DFT results

HSE06 gives rhombohedral Sc4Si3GeO14 [R-3m] a formation energy per atom of -3.15 eV atom⁻¹.

rev-vdW-DF2 gives monoclinic TeAsI [C2/m] a formation energy per atom of -0.26 eV atom⁻¹.

LDA predicts that Mg3Cu3Sb4 [P-43m] has a calculated band gap of 0.00 eV.

r2SCAN gives monoclinic nickel tungstate [P2/c] (at a pressure of 8 GPa) a directionally averaged hole effective mass (harmonic mean) of 1.595 m_0 and a largest local magnetic moment (spin contribution) of 1.642 Bohr magnetons. Experiment gives NiWO4 (P2/c) at ambient pressure an ordered moment of 2.25 μB (single crystal, for Ni, single-crystal neutron diffraction).

SevenNet-l3i5 (machine-learned potential) gives cubic AlNiCoNb [F-43m] ((001) in-plane biaxial strain of -1.5%) an atomic volume of 13.3 A^3/atom.

r2SCAN+rVV10 predicts that monoclinic Pt2TaSnSe8 [P2/m] has a crystal density of 7.766 g/cm³, an avg. NN distance rNN of 2.550 Å, a unit-cell parameter a of 6.414 Å, a b of 3.700 Å, a unit cell dimension c of 11.91 Å and a conventional unit-cell parameter β of 90.11 degrees.

r2SCAN predicts that tetragonal Ir3Ca2As4 [P4mm] has an atomic volume of 19.1 A^3/atom.

PBEsol predicts that trigonal Ni2Fe3 [P-3m1] (at the lattice parameters of Al3Ni2) has a net spin moment of 1.99 μB/atom. When unstrained Fe0.6Ni0.4 (alloy, Fm-3m) is measured, the saturation moment per atom is 1.82 μB.

r2SCAN+rVV10 predicts that hexagonal Mo2ScB6 [P6/mmm] has a formation energy per atom of -0.59 eV atom⁻¹.

SevenNet-l3i5 (machine-learned potential) predicts that tetragonal Sn5AuCo4 [P4/mmm] has an atomic volume of 17.0 A^3/atom.

r2SCAN0 gives tetragonal cadmium tin phosphide [P-4m2] a calculated band gap of 1.52 eV. In the lab, CdSnP2 (chalcopyrite, I-42d) shows a band gap of 1.17 eV (298 K, direct).

PBEsol gives cubic PtAsS [P2_13] a formation energy per atom of -0.45 eV atom⁻¹.

HSE06+D3 gives triclinic C9H8BrNS [P-1] (at a pressure of 0.5 GPa) (remark: doubtful: the cells may differ in a second way, such as a distortion that only some of them made, so their differences needn't come from the stated change) an atomic volume of 10.7 A^3/atom.

rMS-RPBEl predicts that hexagonal Pt6CaB2 [P6/mmm] has an atomic volume of 16.2 A^3/atom.

PET-MAD-S 1.6 (machine-learned potential) predicts that monoclinic ordered Ta0.5Nb0.5C [P2/m] (P2/m ordering) has an atomic volume of 11.2 A^3/atom.

r2SCAN gives tetragonal W5Ge3 [I4/mcm] (+4.5% shear deformation between [100] and [001]) a calculated band gap of 0.00 eV.

r2SCAN gives fergusonite yttrium niobate (+1.12% shear deformation between [100] and [010]) (remark: doubtful) a me* of 1.62 m_0.

r2SCAN gives tetragonal Al5Ni4Ti [P4/mmm] a R(589 nm) of 50.68 %, an index of refraction at 589 nm of 2.363, an extinction coefficient at 589 nm of 2.803, an index of refraction at 193 nm of 1.750 and an extinction coefficient at 193 nm of 2.346.

r2SCAN predicts that CoNi5 [P-62m] has a net spin moment of 0.89 μB/atom.

PBEsol predicts that trigonal AgNiCo8 [P3m1] ((11-20) in-plane biaxial strain of +2%) has a unit-cell parameter a of 2.539 Å, a unit cell dimension c of 20.68 Å, a crystal density of 9.341 g/cm³, an avg. NN distance rNN of 2.435 Å, a shortest bond length from Ni to its first coordination sphere of 2.475 Å and a longest Ni–neighbour distance in the first coordination sphere of 2.539 Å.

BEEF-vdW predicts that K2SnHfSe4 [Imma] (remark: doubtful) has a me* of 0.57 m_0.

PBEsol predicts that monoclinic ordered Ta0.25Nb0.75N [C2/c] has a density of states within about 0.4 eV of the Fermi energy of 0.206 states/eV per atom and an energy relative to the ordered Pmm2 structure of -0.794 meV atom⁻¹.

PBEsol predicts that monoclinic ordered Zr2Te2.5S0.5 [C2/m] ((010) in-plane biaxial strain of -3%) (remark: doubtful) has a density of states within about 0.2 eV of the Fermi energy of 0.361 states/eV per atom.

r2SCAN+D3(BJ) predicts that trigonal NbZrHf2S8 [P3m1] (uniaxially strained by -0.8% along [1-100]) has a unit-cell parameter a of 3.553 Å, a unit cell dimension c of 23.43 Å, a crystal density of 5.144 g/cm³, an avg. NN distance rNN of 2.519 Å, a shortest bond length from Zr to its first coordination sphere of 2.536 Å and a longest Zr–neighbour distance in the first coordination sphere of 2.542 Å.